First-principles data

Sc8Te (scandium telluride) (I4/mmm) | r2SCAN | volume 24.1 Å³/atom
NaGeS2 (P2/m) | r2SCAN | volume 23.9 Å³/atom
Sr2P2S6·10H2O (P-1) | r²SCAN+rVV10 | volume 11.5 Å³/atom; vs observed: volume = 11.92 Å³/atom (223 K, diffraction)
La2Ni8P (Amm2) | r2SCAN | volume 14.4 Å³/atom
C12H11Br2HgN9O (P-1) | r²SCAN+rVV10 | volume 11.8 Å³/atom
Al2O3 (aluminum oxide) (P2_1/c) | r2SCAN | volume 9.5 Å³/atom; vs observed: Al2O3 (R-3c): volume = 8.49 Å³/atom (298 K, diffraction)
Mg2Zr2Ti intermetallic (I4/mmm) | r2SCAN | volume 21.8 Å³/atom
Na3LiZr2Se6 (C2/m) | r2SCAN | volume 23.2 Å³/atom